PET-MAD-S 1.6 (machine-learned potential) run on TiMoSi2 (Pmn21, No. 31) (remark: doubtful: it relaxed to a cell whose proportions differ from the given one's by over 8%) finished: volume = 14.3 Å³/atom
DFT-PBEsol run on In2GeSnO7 (Cm, No. 8) finished: mean distance from the Sn site to its 4 nearest neighbours = 1.972 Å
revPBE run on dhcp aluminium, (0001) plane strained biaxially by +3% finished: density of states within about 0.2 eV of the Fermi level = 0.424 states/eV per atom, mean Fermi velocity = 12.68 10⁵ m/s, energy relative to the unstrained cell = 13.07 meV/atom, mean in-plane stress, positive in tension = 3.105 GPa
PET-OMAD-S (machine-learned potential) run on hexagonal trilithium antimonide (P63/mmc, No. 194) finished: bulk modulus = 29 GPa
DFT-PBEsol run on MnCoNi6 (P4/mmm, No. 123), (001) plane strained biaxially by +1.6% finished: net moment = 1.14 μB/atom
DFT-PBE run on Mn6IrPd (P-6m2, No. 187) (remark: doubtful) finished: density of states within about 0.2 eV of the Fermi level = 0.775 states/eV per atom
DFT (LDA) run on CrMoN2 (P3m1, No. 156) (remark: doubtful: it includes the strain energy of another functional's geometry) finished: energy of formation = -0.87 eV/atom
PBE+D3(BJ) run on ordered In0.5Ga0.5S (P-6m2, No. 187), (0001) plane strained biaxially by -1% finished: lattice constant a = 3.696 Å, lattice constant c = 15.92 Å, density = 4.385 g/cm³, mean distance to the nearest neighbour = 2.436 Å, shortest distance from In to its first shell of neighbours = 2.492 Å, longest distance from In to its first shell of neighbours = 2.776 Å
GW (G₀W₀@PBE) run on InAl2AsSb2 (Cm, No. 8) finished: calculated smallest direct gap = 1.172 eV
DFT-PBE run on ordered Sn0.5Ge0.5 (I-4m2, No. 119), +1.2% uniaxial deformation along [110] finished: volume = 23.9 Å³/atom
HSE06@PBE run on K6TaNbSe16 (C2), +2% biaxial strain in the (001) plane finished: calculated smallest direct gap = 1.825 eV
DFT (r2SCAN) run on 10H-zinc monosulfide, -0.5% uniaxial deformation along [11-20] finished: lattice constant a = 3.810 Å, lattice constant c = 31.14 Å, density = 4.147 g/cm³, mean distance to the nearest neighbour = 2.330 Å, shortest distance from S to its first shell of neighbours = 2.329 Å, longest distance from S to its first shell of neighbours = 2.337 Å; vs measured: unstrained ZnS (10-layer polytype, P63mc): a = 3.824, c = 31.2 Å (diffraction); unstrained ZnS (α, hexagonal, P63mc): density = 3.98 g/cm³
r2SCAN+D3(BJ) run on In3AlAs4 (R3m) finished: volume = 26.6 Å³/atom
DFT-PBEsol run on Sc6HgAlC2 (P4/mmm, No. 123), (001) plane strained biaxially by -1.5% finished: volume = 17.5 Å³/atom
DFT (r2SCAN) run on MoCoSi4 (R-3m), at 1.5 GPa finished: lattice constant a = 3.616 Å, lattice constant c = 22.19 Å, density = 5.299 g/cm³, mean distance to the nearest neighbour = 2.297 Å
DFT-PBE run on half-Heusler MnPdSb, ferromagnetic finished: net moment = 1.36 μB/atom; vs measured: MnPdSb (F-43m): net moment = 1.32 μB/atom